[r²SCAN] LaSbO₄ (lanthanum orthoantimonate) in I4₁/a: me* = 0.48 m_0
[r²SCAN] CdZnSr₂O₂S₂ in Cm: static dielectric constant κ = 10.0
[evGW0@r²SCAN] TiSi2-type Al₂Ru, under uniaxial strain of -0.75% in the [010] direction: computed minimum direct energy gap = 1.578 eV
[PET-OMat-S (machine-learned potential)] HgCd₂S₂Te in Imm2, biaxial ε∥ = -1.5%, (010) plane: cell volume per atom = 29.0 Å3/atom
[LDA] WSc₂Ba₃O₉ in P3̄m1 (remark: doubtful: it includes the strain energy of another functional's geometry): enthalpy of formation = -3.46 eV/atom
[r²SCAN] Zn₂Ni₆N in P4/mmm: length of lattice vector a = 3.687 Å, lattice constant c = 7.024 Å, density ρ = 8.640 g/cm^3, nearest-neighbor distance averaged over all atoms = 2.128 Å
[r²SCAN] MgCdSTe in Pmm2, -2.25% (100) biaxial strain, out-of-plane dimension fixed: static dielectric constant κ = 8.2
[rev-vdW-DF2] Au₃MgB in Amm2, lattice parameters set to MgRh₃B values: density of states within about 0.2 eV of the Fermi energy = 0.461 states/eV per atom
[PET-OMAD-S (machine-learned potential)] B2 ZnLu (remark: without LO-TO splitting): highest optical phonon frequency at Γ = 144 1/cm
[PET-OMAD-S (machine-learned potential)] CaTi2O4-type magnesium aluminate: cell volume per atom = 8.6 Å3/atom; vs measured: MgAl2O4 (Fd-3m): volume 9.45 Å³/atom (diffraction)
[PBEsol] CuNiRh in P3m1 (remark: without LO-TO splitting): highest optical phonon frequency at Γ = 272 1/cm
[r²SCAN] HgZn4Te5 in R3m, +1.5% uniaxial strain along [1-100] (remark: without LO-TO splitting): highest optical phonon frequency at Γ = 194 1/cm
[SCAN] Al₄N₃P in Pmm2: density of states within about 0.2 eV of the Fermi energy = 0.056 states/eV per atom
[SevenNet-l3i5+D3(BJ) (machine-learned potential)] GeS₂ (germanium disulfide) in P2₁/c: Γ-point frequency of the computational cell's topmost phonon branch = 418.1 1/cm
[r²SCAN] Al₂Pt₃PdZr₂ in P3m1, lattice parameters set to Zr₂PdNi₃Al₂ values: nearest-neighbor distance averaged over all atoms = 2.544 Å, ⟨dNN⟩ (Pt site, 11-fold coordination) = 2.678 Å
[MACE-MPA-0 (machine-learned potential)] NiPt₄Co in P4/mmm, +2.25% strain along [100], no Poisson relaxation (remark: without LO-TO splitting): highest optical phonon frequency at Γ = 217 1/cm